When BaPbF4 (space group P4/nmm) is calculated with rev-vdW-DF2, the V/N is 17.7 Å³/atom.

We ran PBEsol on In3AlN2As2 (space group C2) and found that its V/N is 19.3 Å³/atom.

We ran PBE on La2FeAlO6 (space group P4/mmm) and found that its V/N is 11.3 Å³/atom.

When MoReC2Te2 (space group P2/m) is calculated with PBE, the V/N is 18.0 Å³/atom.

We ran MACE-MPA-0 (machine-learned potential) on K5AgS3 (space group P-62m) and found that its V/N is 33.1 Å³/atom.

When TiBiSc2O6 (space group R32) (at a pressure of 2 GPa) is calculated with PBE, the V/N is 12.6 Å³/atom.

We ran SevenNet-0 (machine-learned potential) on Ca2TiNbO6 (space group P4/mmm) and found that its V/N is 12.6 Å³/atom.

When TiCoNiSi6 (space group P3m1) (uniaxial strain ∥ [11-20]: +2%) is calculated with PET-OMat-S (machine-learned potential), the V/N is 14.3 Å³/atom.

When AlInN2 (space group P4/mmm) is calculated with PBEsol, the V/N is 10.9 Å³/atom.

We ran MACE-MPA-0 (machine-learned potential) on HfSi2N4 (space group R3m) (-2% equibiaxial strain in (11-20)) and found that its V/N is 10.2 Å³/atom.

When InGaO3 (space group Cm) (uniaxial strain ∥ [001]: -1.6%) is calculated with CHGNet 0.3.0 (machine-learned potential), the V/N is 12.7 Å³/atom. In experiments on unstrained InGaO3 (P63/mmc), the volume is 11.42 Å³/atom (diffraction).

We ran PET-MAD-S 1.6 (machine-learned potential) on Hf3TiSi8 (space group C222) (+3% biaxial strain in the (001) plane) and found that its V/N is 16.2 Å³/atom.

We ran MACE-MPA-0 (machine-learned potential) on B2 ruthenium aluminide (space group Pm-3m) (+2.4% equibiaxial strain in (001)) and found that its V/N is 14.1 Å³/atom. Experimentally, unstrained RuAl (Pm-3m) has a volume of 13.39 Å³/atom (diffraction).

We ran PBEsol on WZ indium arsenide and found that its V/N is 28.2 Å³/atom. In the lab, InAs (F-43m) shows a volume of 27.79 Å³/atom (diffraction).

When TiTa2Nb2N5 (space group R3m) is calculated with r²SCAN, the V/N is 10.5 Å³/atom.

We ran PBEsol on SnTi2O6 (space group C2) and found that its V/N is 18.8 Å³/atom.